Simulation summary

body-centered cubic lithium by r2SCAN meta-GGA -> density of states within about 0.2 eV of the Fermi level 0.438 states/eV per atom, mean Fermi velocity 9.300 10⁵ m/s
trigonal ordered Mg₀.₅Zn₀.₅O (space group P3m1, no. 156) by r2SCAN meta-GGA -> volume 11.8 Å³/atom
Nb7MoN8 (space group Pmm2), -0.8% biaxial strain in the (010) plane by DFT (PBE) -> lattice constant a 2.948 Å, lattice constant b 11.19 Å, lattice constant c 5.104 Å, density 8.470 g/cm³, mean distance to the nearest neighbour 2.192 Å, shortest distance from N to its first shell of neighbours 2.173 Å
triclinic NaNbOH₃ (space group P-1, no. 2) by RPBE -> calculated band gap 0.00 eV
tetragonal HgBa₂CuO₄ (space group P4/mmm, no. 123), +3% (001) biaxial strain by BLYP -> volume 20.5 Å³/atom
rhombohedral InScZnO₄ (space group R3m, no. 160) by MACE-MPA-0+D3(BJ) (machine-learned potential) -> formation energy -2.38 eV/atom
A15 trivanadium silicide, +1% (001) biaxial strain by DFT (PBEsol) -> volume 12.7 Å³/atom [experimental value: unstrained V3Si (Pm-3n): volume = 13.03 Å³/atom (diffraction)]
rhombohedral Zn₃Sc₂O₆ (space group R3m, no. 160) by DFT (PBE) -> hole mass (harmonic mean over directions) 1.096 m_e
CrFeSeTe (space group P3m1) by PW91 (remark: doubtful: it includes the strain energy of another functional's geometry) -> formation energy -0.04 eV/atom
Mn3Fe9O16 (space group Pmm2) by PBE+U -> formation energy -1.78 eV/atom
anatase HfO2 (space group I41/amd) by BLYP -> volume 14.6 Å³/atom [experimental value: HfO2 (P21/c): volume = 11.53 Å³/atom (diffraction)]
rhombohedral magnesium hafnate (space group R3m, no. 160) by DFT (PBE) -> density 5.893 g/cm³, mean distance to the nearest neighbour 1.998 Å, lattice constant a 5.726 Å, lattice constant c 7.467 Å
rhombohedral ordered Na₀.₆Li₀.₄F (space group R-3m, no. 166) by PET-MAD-S 1.6 (machine-learned potential) -> formation energy -3.02 eV/atom
rhombohedral KLuSTe (space group R3m, no. 160) by DFT-LDA -> calculated smallest direct gap 1.822 eV
orthorhombic ordered Sn₁.₅Ge₀.₅Pb (space group Imm2, no. 44) by PET-MAD-S 1.6 (machine-learned potential) -> shear modulus (Hill average) 16.95 GPa, Young's modulus (Hill average) 44.57 GPa
tetragonal DyNi₂Si₂ (space group I4/mmm, no. 139) by AM05+U (remark: doubtful: the cells may be in different spin or electronic states, so their differences needn't come from the stated change) -> density of states within about 0.2 eV of the Fermi level 0.606 states/eV per atom, spin polarisation near the Fermi level -4.71 %, largest spin moment on one atom 4.988 μB
RbZr2PCl6 (space group P4/mmm) by PET-OMat-S (machine-learned potential) -> formation energy -1.24 eV/atom
tetragonal ordered Zr₀.₅Ti₀.₅N (space group P4/mmm, no. 123), +2.4% equibiaxial strain in (001), other strain components zero by DFT (PBE) -> density of states within about 0.2 eV of the Fermi level 0.460 states/eV per atom, mean Fermi velocity 6.749 10⁵ m/s, energy relative to the unstrained cell 22.28 meV/atom, mean in-plane stress, positive in tension 12.97 GPa
rhombohedral TaHfC₂ (space group R-3m, no. 166), using the TaNbC₂ cell parameters by DFT (PBEsol) -> mean distance to the nearest neighbour 2.208 Å, mean distance from the Hf site to its 6 nearest neighbours 2.249 Å
CsKMgSe2 (space group P-4m2) by PET-OMAD-S (machine-learned potential) -> elastic constant C44 7.71 GPa, Poisson's ratio (Hill average) 0.334, longitudinal speed of sound in a polycrystal 3.358 km/s, transverse speed of sound in a polycrystal 1.677 km/s, elastic Debye temperature 174.0 K
BiSb₃Se₆, atomically thin sheet, ε_biax = +2.25% in plane by HSE06@PBE -> ionization potential 5.83 eV
monoclinic In₆Se₅S (space group Cm, no. 8) by PBE+D3(BJ) -> lattice constant a 16.65 Å, lattice constant b 4.001 Å, lattice constant c 12.38 Å, density 5.410 g/cm³, mean distance to the nearest neighbour 2.624 Å, β of the conventional cell 123.8 °
monoclinic Ge₉C (space group Cm, no. 8), -1.5% (010) biaxial strain by DFT (PBEsol) -> volume 19.9 Å³/atom
rhombohedral magnesium silicon nitride (space group R3m, no. 160), using the MgGeN₂ cell parameters by DFT (PBEsol) -> calculated band gap 1.01 eV [experimental value: unstrained MgSiN2 (Pna21): band gap = 5.6 eV (X-ray emission and absorption)]
cubic Tl₂TeCl₆ (space group Fm-3m, no. 225), -0.75% (001) biaxial strain by SevenNet-0 (machine-learned potential) -> energy relative to the unstrained cell 0.158 meV/atom, mean in-plane stress, positive in tension -0.111 GPa
Pd2Pt3Ni3 (space group Pmmm) by EAM (force field) (remark: without LO-TO splitting) -> highest zone-center phonon 243 cm-1
monoclinic ordered In₀.₅Al₁.₅NP (space group Pm, no. 6), using the GaAl₃N₂P₂ cell parameters by DFT-LDA (remark: doubtful: the gap is so narrow that the bands may be crossed or inverted) -> calculated band gap 0.14 eV
hexagonal sodium antimonide, using the Na₃Bi cell parameters by HSE06 hybrid DFT -> calculated smallest direct gap 0.918 eV [experimental value: unstrained Na3Sb (α, P63/mmc): band gap = 1.1 eV]
MgCdSSe (space group Pmm2), -2% biaxial strain in the (001) plane by GW (G₀W₀@PBE) -> calculated band gap 2.77 eV
hexagonal TaSi (space group P6₃/mmc, no. 194), 3 GPa by r2SCAN meta-GGA -> volume 20.2 Å³/atom
copper(II) chloride, atomically thin sheet, uniaxial ΔL/L0 = -1.5% along the in-plane direction orthogonal to a shortest lattice vector by DFT (PBE) -> lattice constant b 7.560 Å, mean distance to the nearest neighbour 2.278 Å, height between the outermost atoms 2.772 Å, shortest distance from Cu to its first shell of neighbours 2.278 Å, longest distance from Cu to its first shell of neighbours 2.278 Å, transverse strain in the plane 0.043 %
bismuth triiodide, atomically thin sheet by DFT (PBEsol) -> ionization potential 6.50 eV